Calculated properties

1. Rb2Ga2SiGe (space group Amm2): DFT (PBEsol) (remark: doubtful: the gap is so narrow that the bands may be crossed or inverted) calculated band gap 0.05 eV
2. tetragonal Al5P2AsSb2 (space group I-4m2): HSE06 hybrid DFT calculated band gap 1.41 eV
3. C40 TaGe2, +2.25% shear strain between [0001] and [1-100]: HSEsol calculated band gap 0.00 eV [experiment: unstrained TaGe2 (C40, P6222): band gap = 0 eV (a metal, no gap)]
4. Ga4AlSb5 (space group Imm2): B3PW91 calculated band gap 1.11 eV [experiment: Al0.2Ga0.8Sb (alloy, F-43m): band gap = 0.94 eV (300 K, cast ingot, p-type 8.6e17 to 2.8e18 cm-3, optical)]
5. α-V2O5, +0.75% shear strain between [010] and [100]: WC calculated band gap 1.81 eV [experiment: unstrained V2O5 (Pmmn): optical gap = 2.31 eV (powder, diffuse reflectance)]
6. tetragonal YKF4 (space group P4/mmm): HSE06 hybrid DFT calculated band gap 8.68 eV
7. tetragonal AlIr3Ti2 (space group P4/mmm): r2SCAN meta-GGA calculated band gap 0.00 eV
8. 1T-TaSe2, +1.6% uniaxial strain along [11-20], other dimensions held: r2SCAN+D3(BJ) calculated band gap 0.00 eV [experiment: unstrained TaSe2 (phase not stated): band gap = 0 eV (a metal, no gap)]
9. rhombohedral Ga7P4Sb3 (space group R3m): WC calculated band gap 0.00 eV
10. wurtzite CdS (space group P6_3mc), -2.25% uniaxial strain along [1-100], other dimensions held: DFT (PBEsol) calculated band gap 1.07 eV [experiment: unstrained CdS (P63mc): band gap = 2.5 eV (298 K)]
11. tetragonal MgSe (space group P4_2/mnm): HSE06 hybrid DFT calculated band gap 3.61 eV [experiment: MgSe (zinc blende, F-43m): band gap = 4.05 eV (300 K)]
12. BaSrAuP (space group F-43m): M06-2X calculated band gap 2.79 eV
13. InB3P2Sb2 (space group P-4m2): WC calculated band gap 0.00 eV
14. dolomite-type BaB2SnO6, -1.5% biaxial strain in the (0001) plane, other dimensions held: HSE06 hybrid DFT calculated band gap 5.93 eV
15. orthorhombic HgPb7Te8 (space group Pmmm): HSE06 hybrid DFT calculated band gap 0.45 eV
16. tetragonal Al5PtRu4 (space group P4/mmm), on the lattice of Co4PtAl5: DFT-LDA calculated band gap 0.00 eV
17. Mg2NiAu4 (space group I4/mmm): HSE06 hybrid DFT calculated band gap 0.00 eV
18. tetragonal GaP (space group P4_2/mnm): HSE06 hybrid DFT calculated band gap 1.89 eV [experiment: GaP (phase not stated): band gap = 2.25 eV (298 K, from conductivity slope or optical absorption edge, not stated which)]
19. K2NaBr3 (space group Immm): DFT (PBEsol) calculated band gap 4.13 eV
20. monoclinic GaIn2P2As (space group C2): r2SCANh calculated band gap 1.49 eV
21. rhombohedral NaGeAs (space group R3m), on the lattice of NaGeP: PBE0 calculated band gap 1.70 eV
22. wurtzite-derived orthorhombic SnZnN2 (space group Pna2_1): r2SCAN meta-GGA calculated band gap 0.53 eV
23. orthorhombic ordered Sc0.75In0.25N (space group Pmmm), +1.2% biaxial strain in the (010) plane: HSE12 calculated band gap 2.10 eV
24. 2H-WS2 (space group P63/mmc), +1% uniaxial strain along [11-20]: rev-vdW-DF2 calculated band gap 0.94 eV [experiment: unstrained WS2 (P63/mmc): band gap = 1.4 eV (bulk, indirect)]
25. Zn2GeSeS3 (space group Cm): DFT (PBEsol) calculated band gap 2.06 eV
26. orthorhombic SnZn2Ti2 (space group Cmmm): PBEsol+DMFT calculated band gap 0.00 eV
27. LiAgS (space group Cmme): EV93 calculated band gap 2.32 eV
28. trigonal SrBaLi2Sb2 (space group P-3m1), on the lattice of Li2BaCaSb2: AM05 calculated band gap 0.17 eV
29. orthorhombic Sb2Se3, -2% biaxial strain in the (010) plane: evGW0@r2SCAN calculated band gap 1.30 eV [experiment: unstrained Sb2Se3 (orthorhombic, Pnma): band gap = 1.2 eV]
30. Ag2CdSnS4 (space group I-42m): MN15-L calculated band gap 0.90 eV
31. orthorhombic ZnCd2SnO4 (space group Imma): HSE06 hybrid DFT calculated band gap 0.56 eV
32. rhombohedral Ga3AlP2Bi2 (space group R3m): DFT (PBEsol) calculated band gap 0.00 eV